Compound  Space group  Case  Theory  Remark  Result  experimental value
tetragonal Fe9Co2Pd  P4/mmm, tetragonal  -  r²SCAN  -  volume 12 Å3/atom  -
tetragonal Al3Cu4  I4/mmm, tetragonal  +0.5% uniaxial strain parallel to [001]  AM05  -  density of electronic states g(E) within roughly 0.2 eV on either side of the Fermi level 0.194 states/eV per atom  -
tetragonal VSi2  I4/mmm, tetragonal  -  RPA@PBEsol  doubtful: it includes the strain energy of another functional's geometry  formation energy per atom -0.3 eV atom⁻¹  VSi2 (P6422): formation enthalpy -112.4 kJ/mol (powder, high-temperature calorimetry)
SO2  Aea2  at 1 GPa  GLLB-SC  -  directionally averaged hole effective mass (harmonic mean) 1.900 m0  -
tetragonal Na2LiPSe4  I-4, tetragonal  -  WC  -  me* 0.83 m0  -
tetragonal Pd2AgSn  P4/mmm, tetragonal  -  optPBE-vdW  doubtful: it relaxed to a cell whose proportions differ from the given one's by over 8%  volume 18 Å3/atom  -
rhombohedral MgAlAsSe  R3m, rhombohedral  -  HISS  -  calculated minimum direct energy gap 3.140 eV  -
monoclinic Ag4SiCO6  Pm, monoclinic  -  LDA  doubtful: the gap is so narrow that the bands may be crossed or inverted  calculated energy band gap 0.1 eV  -
monoclinic CuInTe2  Pm, monoclinic  -  r2SCAN+D3(BJ)  -  volume 28 Å3/atom  CuInTe2 (I-42d): volume 29.33 Å³/atom (diffraction)
monoclinic TiWAl6  C2/m, monoclinic  +0.5% uniaxial strain parallel to [100]  PBEsol  -  volume 15 Å3/atom  -
trigonal HfS2  P-3m1, trigonal  constrained to the HfSe2 lattice  optB88-vdW  without LO-TO splitting  highest Γ-point phonon frequency 299 cm⁻¹  unstrained HfS2 (P-3m1): highest zone-centre phonon 338 cm⁻¹ (Raman at room temperature)
orthorhombic Hg3ZnTe4  Amm2, orthorhombic  -  LDA  -  lowest optical-branch frequency at the BZ center (negative for an imaginary mode) 16.33 cm⁻¹  -